DFT results

When Ru [No. 194] (fully relaxed (11-22)[11-2-3] shear deformation) is calculated with r²SCAN, the change in volume when sheared to 19.2% strain is 2.8 % and the change in volume when sheared to 21% strain is 3.1 %.
We ran r2SCAN ΔSCF on r2SCAN+rVV10 geometries on an S atom (in C2H5S; bonded to C, and to 4 Ta of the surface) of reacted EtSH (split into C2H5S (on Ta) and H (on Ta)) on bare Ta(110) (coverage 0.81 per nm²) (remark: its lab check passed, but had no case like this; other products may be lower) and found that its E_B(S 2p3/2) (E_F = 0, calibrated to one experimental line) is 163.04 eV.
When the gas-phase reaction SbEt3 + H2O → SbEt2(OH) + C2H6 is calculated with ωB97M(2)//PBE0-D3(BJ) (remark: not checked against measurements), the reaction enthalpy at 298 K is -43.4 kJ mol⁻¹.
When rutile TiO2 with 2 Y for Ti and 1 O vacancy in 12 formula units (lowest arrangement found, stress-free, space group Pm, the ideal rutile cell's axes a ≤ b, single domain at 0 K and fixed strain) is calculated with GGA-PBEsol (remark: the same calculation in r2SCAN+rVV10 missed its lab check; the rutile cell can't hold a distortion that may lower it; functionals disagree on whether it's polar; the soft mode is very sensitive to the pseudopotentials; the cell is polar, so this may be a frozen ferroelectric's response; its symmetry isn't settled; undoped rutile TiO2 comes out much too soft), the dielectric constant along b between fields of ±1 MV/cm is 63.1, the field-induced polarization at 1 MV/cm along the b axis, for the stiffer field polarity is 5.36 μC/cm², the energy-storage density W at E = 1 MV/cm (E ∥ b, stiffer polarity) is 1.74 J/cm³, the ΔP_b from 0 to 1 MV/cm (E ∥ b, softer sense) is 5.64 μC/cm² and the charged energy density for a b-axis field of 1 MV/cm with the dielectrically softer polarity is 1.84 J/cm³.
When interstitial fluorine just below the Al/Ni-terminated (110) surface of NiAl (1.4 fluorine atoms per nm², in the most stable of the sites lying up to 2.15 Å under the surface) is calculated with rev-vdW-DF2, the maximum host-atom displacement Δr_max is 0.59 Å and the lattice distortion energy of the host is 1.51 eV.
When the reaction CCN* → C2* + N* on Ir(111) is calculated with optB88-vdW//rev-vdW-DF2 (remark: the same calculation in rev-vdW-DF2 missed its lab check), the forward barrier E_a,fwd, referenced to the adsorbed reactant is 2.56 eV.
When the gas-phase dissociation Cu(nacnac)(NH3) → Cu(NH3) + nacnac (nacnac: N,N'-dimethyl-2,4-pentanediiminato) is calculated with r2SCAN-D4//ωB97X-D3(BJ) (remark: not checked against measurements), the 0 K bond dissociation energy is 3.76 eV.
We ran r2SCAN + Boltzmann transport on AlB2-type MgB2 (remark: this method missed its lab check) and found that its phonon-limited electrical resistivity along a at 373 K is 10.2 uOhm cm, its phonon-limited electrical resistivity along c at 373 K is 9.50 uOhm cm and its orientationally averaged phonon-limited resistivity at 373 K is 9.94 uOhm cm.
We ran harmonic transition-state theory on r2SCAN+rVV10//rev-vdW-DF2 on SiHCH3(ads) → SiCH3(ads) + H(ads) on Si-terminated tetragonal MoSi2(112) (remark: the same calculation in rev-vdW-DF2 missed its lab check on barriers; the surface itself rearranges) and found that its log10(k_rev/s⁻¹) at 300 °C, per site at unit coverages is 4.3.
When the aqueous cleavage of the Si-O bond of Si(CH3)(OH)2-OSiH3 (a cluster model of a low-k organosilicate) by HF with H3PO4 (3 further explicit waters, etchant at 1 mol/L, its parts already together, associative path) is calculated with LC-ωPBE-D3(BJ)/SMD//B3LYP-D4 (remark: this method missed its lab check; the change with temperature is unreliable), the log10 of the pseudo-first-order Eyring rate constant per bond in s⁻¹ at 80 °C and 1 mol/L preassociated etchant is 0.8 and the log10 of the pseudo-first-order Eyring rate constant per bond in s⁻¹ at 160 °C and 1 mol/L preassociated etchant is 0.9.
We ran LDA on r2SCAN+rVV10 geometries on the 180° polarization domain wall on (10-10) in wurtzite-structure CuI (zigzag-type domain wall, IDB* configuration, strained biaxially by -3% transverse to the polar axis) (remark: not checked against measurements; sensitive to the k-mesh; a lower form on the path isn't counted) and found that its E_DW is -107.2 mJ/m².
We ran r2SCAN ΔSCF on r2SCAN+rVV10 geometries on a Cl atom (in Cl3Hf; bonded to Hf; one of 3 alike) of the adsorbed product of the step O-H* + HfCl4 → O-HfCl3* + HCl on dried amorphous SiO2, with strained, exposed Si and 1.4 free OH per nm² (coverage 0.69 per nm²) (remark: not checked against measurements; one small patch, and a learned potential made the glass; the surface is metastable, as it has a lower form; the product may have lower forms) and found that its Cl 2p3/2 core-electron binding energy shift (ΔCEBE) relative to Cl bound to Hf in an isolated HfCl4 molecule is -0.77 eV, its initial-state contribution to the chlorine 2p3/2 chemical shift from chlorine bonded to hafnium in HfCl4 vapour is -0.24 eV and its screening contribution to the Cl 2p3/2 binding energy shift with respect to Cl bound to Hf in gaseous HfCl4 is -0.53 eV.
When the gas-phase dissociative ionization e⁻ + Te(NH2)(NEtMe) → Te(NH2) + NEtMe⁺ (rearranged) + 2 e⁻ is calculated with PBE0-D3(BJ)//ωB97X-D3(BJ) (remark: not checked against measurements), the minimum energy thermochemically required for the reaction at 0 K is 7.02 eV.
When interstitial O in Al3Ni [Pnma] is calculated with r²SCAN (remark: not checked against measurements), the formation energy relative to the most stable O site in the extreme Al-rich limit, where a native defect has zero formation energy is 0.93 eV, the formation energy relative to the most stable O site in the extreme Ni-rich limit, where a native defect has zero formation energy is 0.00 eV and the formation energy relative to the most stable O site, at the midpoint of the chemical potential range is 0.00 eV.
When an O atom (of a hydroxyl; neighbours In at 2.11 Å (which has 5 O), Zn at 2.17 Å (4 O), Zn at 2.19 Å (4 O); H at 0.973 Å; 0.97 Å from the defect) at interstitial H (charge +1; as a hydroxyl; nearest metals In at 2.6 Å, Zn at 2.7 Å, Zn at 2.7 Å, Zn at 2.7 Å and Ga at 3.3 Å) in amorphous InGaZnO4 of low density (5.24 g/cm³) is calculated with LAK ΔSCF on r2SCAN geometries (remark: a learned potential made the glass; without the cell's charged background, about 0.2 eV higher per unit of positive charge), the O 1s binding energy relative to the average for oxygen in the defect-free film is 2.14 eV.
We ran scalar-relativistic CCSD(T) on the arsenic–zirconium neutral-atom pair in isolation (lowest state found, impact parameter b = 0, vs. E_cm) (remark: not checked against measurements) and found that its distance of closest approach r_0 at E = 1000 eV is 0.619 Å and its distance of closest approach r_0 at E = 3000 eV is 0.440 Å.
When NaCl-type LaTe (r2SCAN-relaxed structure) is calculated with r2SCAN + spin-orbit coupling (remark: without dispersion, so weakly bound layers or chains may lie too far apart), the ballistic-limit conductance per cross-sectional area, current crossing the (001) plane is 0.493 ×10¹⁵ S/m², the ballistic-limit conductance per cross-sectional area, current crossing the (110) plane is 0.533 ×10¹⁵ S/m² and the ballistic-limit conductance per cross-sectional area, current crossing the (111) plane is 0.548 ×10¹⁵ S/m².
We ran one-shot HSE06 on r2SCAN+rVV10 orbitals and geometries on a free-standing rutile (P42/mnm) TiO2(001) slab with 16 cation layers (before adsorption) (remark: not checked against measurements) and found that its surface energy σ (mean of both faces) is 1.3 J m-2.
We ran r2SCAN with semicore states on an O atom (bonded to 2 In and 2 Zn at 2.04 to 2.18 Å) in amorphous mixed oxide of indium, gallium and zinc in the atomic proportions 1:1:4 (defect-free quenched configuration #1) (remark: such values missed their lab check; a learned potential made the glass; the sign means little, as η is near 1) and found that its C_Q (e²qQ/h) of ¹⁷O is 2.64 MHz.
We ran rev-vdW-DF2//r2SCAN+rVV10 on the reaction C2H5O* + H2 → EtOH + H* at a full inhibitor layer of ethanol (bound by EtOH → C2H5O* + ½ H2; 6.7 per nm²) on pristine W(110) (simulation cell cross-section 1.48 nm²) (remark: r2SCAN+rVV10 missed its lab check on layers' densities and losses) and found that its energy change of reaction from isolated reactants to adsorbed products is 0.18 eV, its overall reaction energy, separated reactants to separated products is 0.49 eV, its ΔE_r for non-interacting reactants going to non-interacting products, with the surface annealed is 0.37 eV and its by-product desorption energy is 0.32 eV.
We ran LDA on the tetragonal (P42/nmc) phase of HfO2 doped with In on 6.25% of cation sites, with 1.56% of the O sites vacant for charge compensation (coherent with the (111) plane of the polar phase at 0% biaxial strain, in its own most stable orientation, one SQS supercell (Hf30In2O63)) (remark: not checked against measurements; the tetragonal cell is distorted, and is tetragonal only on average) and found that its shortest axis of the pseudocubic unit cell is 5.010 Å, its pseudocubic lattice parameter b_pc, with a_pc ≤ b_pc ≤ c_pc is 5.030 Å and its longest pseudocubic lattice parameter is 5.125 Å.
We ran rev-vdW-DF2 on ZrB12 [Fm-3m] and found that its volume is 8 A^3/atom. In experiments on ZrB12 (Fm-3m), the volume is 7.81 Å³/atom (140 K, diffraction).
When Au_Ga in β-Ga2O3 (4i site, CN = 6 (O), d_avg = 2.00 Å, optimal growth limit for incorporation, with μ_Au − μ_Au(elemental) = 0 eV and μ_Ga − μ_Ga(elemental) = -3.57 eV) is calculated with r2SCAN with HSE06 band edges (remark: not checked against measurements), the formation energy E_f of the defect with charge +2 for a Fermi level at the top of the valence band is -0.58 eV, the formation energy E_f of the defect with charge +1 for a Fermi level at the top of the valence band is 0.88 eV, the formation energy E_f of the defect with charge 0 for a Fermi level at the top of the valence band is 3.14 eV, the formation energy E_f of the defect with charge -1 for a Fermi level at the top of the valence band is 6.42 eV, the formation energy E_f of the defect with charge -2 for a Fermi level at the top of the valence band is 9.98 eV and the energy of defect formation with the Fermi level at the gap centre is 2.98 eV.
We ran r²SCAN on a freestanding 1.18 nm (111) film of Mo [No. 229] (13 atomic layers thick, [10-1] transport at 300 K, states projected onto atom-centered spheres) and found that its ballistic conductance projected onto layer 7 from the top, normalized to the total is 4.8 %.